Simulation summary

1. hexagonal ZrFe<sub>6</sub>Ge<sub>6</sub> (P6/mmm), ferromagnetic order: DFT (LDA) calculated band gap 0.0 eV
2. cubic Sr<sub>3</sub>AsSb (Pm-3m), external pressure of 2 GPa: hybrid DFT (HSE06) calculated band gap 0.9 eV
3. hexagonal ordered In<sub>0.5</sub>Ga<sub>0.5</sub>Se (P-6m2): GW (G₀W₀@PBE) calculated band gap 1.4 eV
4. tetragonal Ba<sub>2</sub>ZrTiO<sub>6</sub> (P4/mmm), (001) in-plane biaxial strain of +2.4%, no out-of-plane cell relaxation: hybrid DFT (HSE06) calculated band gap 3.6 eV [measured: unstrained Ba2ZrTiO6 (alloy, Pm-3m): band gap 3.3 eV (diffuse reflectance)]
5. MoHfV2Se8 (Cmmm): DFT (LDA) calculated band gap 0.0 eV
6. Pb2TiSnO6 (I4mm): DFT-PBEsol calculated band gap 2.4 eV
7. monoclinic Sn<sub>3</sub>Ge<sub>2</sub>SiN<sub>8</sub> (Pm): DFT-PBEsol calculated band gap 1.0 eV
8. trigonal In<sub>2</sub>AuCl<sub>3</sub> (P-3m1), external pressure of 3 GPa: GW (G₀W₀@PBE) calculated band gap 1.5 eV
9. monoclinic ordered Ge<sub>0.25</sub>Si<sub>0.75</sub> (P2/m), ε<sub>biax</sub> = +2.4% in the (001) plane: GFN1-xTB (tight binding) (remark: doubtful: the gap is so narrow that the bands may be crossed or inverted) calculated band gap 0.1 eV
10. Ga4Al4P7Sb (Pm): HSE06@PBE calculated band gap 1.2 eV
11. monoclinic YScSi<sub>2</sub>O<sub>7</sub> (C2), ε<sub>biax</sub> = +3% in the (010) plane: DFT-PBEsol calculated band gap 4.5 eV
12. orthorhombic ZrSi<sub>2</sub>O<sub>6</sub> (C222), external pressure of 3 GPa: hybrid DFT (HSE06) calculated band gap 6.8 eV